DFT results

Calculations on CInTi2 MAX phase with PBEsol yield a volume of 14.7 Å³ per atom.
With PET-OMAD-S (machine-learned potential), we obtain for AsNbP (No. 8) a formation energy of -0.67 eV/atom.
With r2SCAN, we obtain for ordered AlP0.5As0.5 (No. 156) (-2.4% biaxial strain in the (11-20) plane) a hole effective mass m_h* harmonically averaged over directions of 0.378 m₀, a strain energy per atom of 13.41 meV/atom and a mean in-plane stress σ_∥ (positive = tensile) of -4.116 GPa.
Measurements on CuBr (F-43m) find a volume of 23.03 Å³/atom (diffraction). With PBEsol, we obtain for γ-copper(I) bromide a volume of 21.8 Å³ per atom.
When ZrRu (Pm-3m) is measured, the volume is 17.16 Å³/atom (diffraction). With PBE, we obtain for B2 ZrRu (Pm-3m) a volume of 17.5 Å³ per atom.
Calculations on AsBaLi (No. 187) (at 1 GPa) with r2SCAN yield a hole effective mass m_h* harmonically averaged over directions of 0.232 m₀.
With r2SCAN, we obtain for C3Ti2Zr (No. 139) (remark: doubtful: it includes the strain energy of another functional's geometry) a formation energy of -0.96 eV/atom.
With optB86b-vdW, we obtain for B2 IrAl (Pm-3m) a ħω_p (directional average) of 4.386 eV and an orientationally averaged ρλ figure of merit of 22.82 10⁻¹⁶ Ω m².
Calculations on CdCuSi (No. 194) with PBEsol (remark: without LO-TO splitting) yield a highest phonon wavenumber at q = 0 (without LO–TO splitting) of 313 cm⁻¹.
Calculations on NaCl-type sodium iodide (at 1 GPa) with r2SCAN yield a hole effective mass m_h* harmonically averaged over directions of 0.783 m₀.
With EAM (force field), we obtain for CuMo3 (No. 221) a volume of 16.2 Å³ per atom.
With EAM (force field), we obtain for AgAl2Cu (No. 156) (remark: doubtful: it relaxed to a cell whose proportions differ from the given one's by over 8%) a volume of 15.7 Å³ per atom.
Calculations on TaNbC2 (P4/mmm) (1 + 1 superlattice) with MACE-MPA-0 (machine-learned potential) yield a formation energy of -0.59 eV/atom.
With PBE, we obtain for O3PbSr2 (No. 71) a mean density of states in a window of roughly ±0.2 eV centred on E_F of 0.141 states/eV per atom.
With PET-OMAD-S (machine-learned potential), we obtain for C15 LuRh2 a longitudinal acoustic velocity (polycrystalline average) of 4.525 km s⁻¹, an aggregate shear-wave velocity V_S of 2.288 km s⁻¹ and a Debye temperature Θ_D from the average sound velocity of 298.4 K.
Experiment gives Na2S (Fm-3m) a density of 1.856 g/cm³ (293 K) and a = 6.526 Å (antifluorite). Calculations on antifluorite Na2S (Fm-3m) with PBEsol yield a density ρ of 1.885 g/cm^3, a nearest-neighbor distance averaged over all atoms of 2.816 Å, an a-axis length of 6.503 Å and a Na-site bond length averaged over the 4 nearest neighbours of 2.816 Å.
With PBEsol, we obtain for CdS3Zn2 (No. 119) an a-axis length of 3.879 Å, a c-axis lattice parameter of 16.71 Å, a density ρ of 4.481 g/cm^3 and a nearest-neighbor distance averaged over all atoms of 2.360 Å.
In experiments on unstrained Li (Im-3m), the density is 0.53 g/cm³. In experiments on unstrained Li (bcc, Im-3m), a = 3.5 Å (298 K). With PBEsol, we obtain for body-centered cubic lithium (-2.25% biaxial strain in the (111) plane) an a-axis length of 3.398 Å, a density ρ of 0.588 g/cm^3, a nearest-neighbor distance averaged over all atoms of 2.919 Å, a minimum distance from Li to its nearest neighbors of 2.919 Å, a maximum distance from Li to its first-shell neighbors of 3.014 Å and a strain perpendicular to the (111) plane of 1.330 %.
Calculations on B1 lithium hydride with WC yield a hole effective mass m_h* harmonically averaged over directions of 0.401 m₀.
Experimentally, Li2O (Fm-3m) has a band gap of 8.0 eV (single crystal). Calculations on lithium oxide (No. 225) with LDA yield a computed VBM–CBM gap of 4.98 eV.
With PET-MAD-S 1.6 (machine-learned potential), we obtain for CsCl-type AgMg (+3% biaxial strain in the (001) plane) (remark: without LO-TO splitting) a highest phonon wavenumber at q = 0 (without LO–TO splitting) of 198 cm⁻¹.
Calculations on D022 titanium trialuminide (at 3 GPa) with PBE yield a lowest Γ-point phonon frequency excluding acoustic modes (imaginary reported as negative) of 202.4 cm⁻¹.
As measured, SiC (F-43m) has a volume of 10.35 Å³/atom (diffraction). Calculations on β-silicon carbide with GFN1-xTB (tight binding) yield a volume of 11.3 Å³ per atom.
With PBE, we obtain for RuTaTiW (No. 216) (on the lattice of TaWMoRu) a mean density of states in a window of roughly ±0.2 eV centred on E_F of 0.555 states/eV per atom and an average electron speed at the Fermi level of 4.637 10⁵ m/s.
Calculations on Si2VZr (No. 123) with PBEsol (remark: doubtful) yield a resistivity ρ at 300 K of 99.5 μΩ cm.
With PBEsol, we obtain for ordered Ba0.25Ca0.75S (No. 221) a density ρ of 3.172 g/cm^3, a nearest-neighbor distance averaged over all atoms of 2.933 Å, an a-axis length of 5.867 Å, a mean Ca–neighbor distance (6 nearest neighbors) of 2.933 Å and a mean Ba–neighbor distance (6 nearest neighbors) of 2.933 Å.
Calculations on Al2As2La (No. 164) with r2SCAN yield a ρλ along the c-axis of 17.59 10⁻¹⁶ Ω m².
With HSE06@PBE, we obtain for BeZnS2 (P3m1) (+3% biaxial strain in the (0001) plane) a computed direct gap E_g,dir of 4.406 eV.
Calculations on TiTaC2 (R-3m) with PET-MAD-S 1.6 (machine-learned potential) yield a formation energy of -0.94 eV/atom.
With PBEsol, we obtain for rock-salt calcium sulfide an electron effective mass m* of 0.40 m₀.
Calculations on CHfN2Zr2 (No. 164) with PET-OMat-S (machine-learned potential) yield a volume of 12.3 Å³ per atom.
Calculations on TiNiGe (F-43m) (on the lattice of TiNiSb) with MS2 yield a magnetic moment per atom of 0.00 Bohr magnetons per atom.